Calculated properties

PBE+D3(BJ) predicts that CdHgSeTe (Pmm2) has a heat of formation of -0.3 eV atom⁻¹.

PET-OMAD-S (machine-learned potential) gives CdZn3S2Se2 (P3m1) (at 4 GPa) a cell volume per atom of 21 A^3/atom.

GGA-PBEsol predicts that cubic Zn3Mn (Pm-3m, #221) (remark: not the ground state) has a lowest ω_opt(Γ) (< 0 if imaginary) of 155.4 cm^-1.

LDA predicts that rhombohedral tungsten disulfide (-1.5% biaxial strain in the (0001) plane) has a cell volume per atom of 17 A^3/atom. In the lab, unstrained WS2 (R3m) shows a volume of 17.74 Å³/atom (diffraction).

GGA-PBEsol predicts that an isolated sheet of Sn3SO6 (on the lattice of Pb3SO6) has a CBM effective mass of 0.55 m_0.

GGA-PBEsol gives monoclinic NbTaY2O8 (C2, #5) (-1% biaxial strain in the (001) plane) a computed minimum vertical band gap of 3.791 eV.

PET-OMat-S (machine-learned potential) gives cubic PbAg2 (Fm-3m, #225) a cell volume per atom of 26 A^3/atom.

SCAN predicts that cubic niobium diarsenide (Pa-3, #205) has a DOS within ~0.4 eV of EF of 1.132 states/eV per atom.

GGA-PBEsol gives NiAs-type chromium monotelluride an a of 4.042 Å, a c of 5.949 Å, a calculated density of 7.086 g/cm³ and a mean nearest-neighbour distance of 2.767 Å. Measurements on it find a = 3.97, c = 6.19 Å (295 K, X-ray diffraction).

PET-MAD-S 1.6 (machine-learned potential) predicts that tetragonal Al8Cu4Sc (I4/mmm, #139) has a single-crystal elastic constant C44 of 51.45 GPa, a Poisson's ratio (Hill) of 0.271, a longitudinal acoustic velocity (polycrystalline average) of 6.245 km s⁻¹, a vt (polycrystal) of 3.500 km s⁻¹ and a Debye temperature ΘD from the average sound velocity of 475.4 K.

GGA-PBEsol predicts that rhombohedral HfAl2BaO6 (R32, #155) has a heat of formation of -3.0 eV atom⁻¹.

TPSS gives Ag4CuInSn2 (Pm) (-3% biaxial strain in the (010) plane, other dimensions held) a DOS within ~0.2 eV of EF of 0.292 states/eV per atom.

GGA-PBEsol predicts that orthorhombic SnAg2BaSe4 (I222, #23) (-1.5% uniaxial strain along [001]) has an elastic strain energy of 0.653 meV/atom and an axial stress under uniaxial loading (tensile positive) of -0.487 GPa.

r²SCAN gives rock salt zirconium monosulfide a DOS within ~0.2 eV of EF of 0.591 states/eV per atom and an average electron speed at the Fermi level of 8.657 10⁵ m/s.

MACE-MPA-0+D3(BJ) (machine-learned potential) predicts that tetragonal scandium tantalate (P-4m2, #115) (remark: without LO-TO splitting) has a maximum zone-center phonon frequency (no LO-TO splitting) of 661 cm^-1.

GGA-PBEsol predicts that cubic potassium telluride (Fm-3m, #225) has a computed E_gap of 2.2 eV.

LDA gives orthorhombic InB7N8 (Cmm2, #35) (at 4 GPa) a cell volume per atom of 9 A^3/atom.

GGA-PBE gives tetragonal Fe3C2 (I4/mmm, #139) (+0.5% biaxial strain in the (001) plane) an a of 2.828 Å, a c of 11.58 Å, a calculated density of 6.870 g/cm³, a mean nearest-neighbour distance of 1.887 Å, a smallest first-neighbour distance of iron of 1.864 Å and a first-shell Fe bond distance (max.) of 2.005 Å.

r²SCAN gives an isolated sheet of ordered W0.5Mo0.5Se2 (+1% biaxial strain in its plane) an E_vac − E_VBM of 5.5 eV.

PET-OMat-S (machine-learned potential) gives Sc2In2GaN5 (R3m) (+1% uniaxial strain along [0001]) a cell volume per atom of 12 A^3/atom.

GGA-PBE predicts that rhombohedral AlAuAsCl (R3m, #160) has a heat of formation of -0.4 eV atom⁻¹.

rVV10 predicts that trigonal AlBAs2 (P3m1, #156) has a DOS within ~0.2 eV of EF of 0.318 states/eV per atom.

GGA-PBE predicts that Cs2RbNi2Au5 (Amm2) has an a of 7.090 Å, a b-axis lattice constant of 5.972 Å and a c of 12.80 Å.

LDA+SOC gives hexagonal HfSeTe (P-6m2, #187) (on the lattice of MoSeTe) a DOS within ~0.2 eV of EF of 0.686 states/eV per atom.

r²SCAN predicts that orthorhombic W3TaS8 (Pmm2, #25) (-1% biaxial strain in the (010) plane) has a DOS within ~0.4 eV of EF of 0.206 states/eV per atom.

MACE-MPA-0 (machine-learned potential) predicts that ZrTaSiN (R3m) has a single-crystal elastic constant C44 of 63.48 GPa, a Poisson's ratio (Hill) of 0.355, a longitudinal acoustic velocity (polycrystalline average) of 4.551 km s⁻¹, a vt (polycrystal) of 2.158 km s⁻¹ and a Debye temperature ΘD from the average sound velocity of 295.3 K.

BLYP predicts that an isolated sheet of PtSnSe4 has a computed E_gap of 0.9 eV.

HSE06@PBE gives 2H β-gallium selenide a computed E_gap of 1.6 eV. Experiment gives it a band gap of 2.0 eV.

r²SCAN+rVV10 gives rhombohedral dihafnium silicide (R-3m, #166) (on the lattice of Ti2Si) a computed E_gap of 0.0 eV.

LDA gives rhombohedral GaSc3O6 (R3, #146) (+3.6% uniaxial strain along [1-100], other dimensions held) (remark: doubtful) a CBM effective mass of 1.75 m_0.

GGA-PBEsol predicts that rhombohedral BST50 (R3m, #160) (+2% biaxial strain in the (0001) plane) has a cell volume per atom of 13 A^3/atom.

GGA-PBEsol predicts that C15 ScAl2 (Fd-3m) (+4.5% biaxial strain in the (001) plane, other dimensions held) has a lowest ω_opt(Γ) (< 0 if imaginary) of 133.7 cm^-1.